Calculated properties

crystal; space group; expt.; functional; average volume per atom [Å³ per atom]
LiZnPS4; I-4; volume = 20.96 Å³/atom (diffraction); PBEsol; 20.8
rhombohedral RuIr; No. 166; -; PBE; 14.2
wurtzite magnesia; No. 186; MgO (Fm-3m): volume = 9.31 Å³/atom (296 K, diffraction); PET-OMAD-S (machine-learned potential); 11.9
trigonal Sn₂GeSeTe₂; No. 156; -; PBEsol; 27.7
trigonal Ga₂PAs; No. 156; -; PET-OMAD-S (machine-learned potential); 21.4
hexagonal PbFCl; No. 194; PbFCl (P4/nmm): volume = 20.31 Å³/atom (diffraction); r²SCAN; 21.1
orthorhombic HfTiZr₂Nb₂N₆; No. 38; -; PET-MAD-S 1.6 (machine-learned potential); 11.2
monoclinic In₂AlAs₃; No. 8; -; PET-MAD-S 1.6+D3(BJ) (machine-learned potential); 26.0
Sn4SiC4Ge; I-4; -; PBE; 17.0
monoclinic PtSiSe₂TeS; No. 8; -; rev-vdW-DF2; 22.4
trigonal GaBSb₂; No. 156; -; PBEsol; 22.9
monoclinic C₃Si₃N₈; No. 6; -; PBEsol; 8.3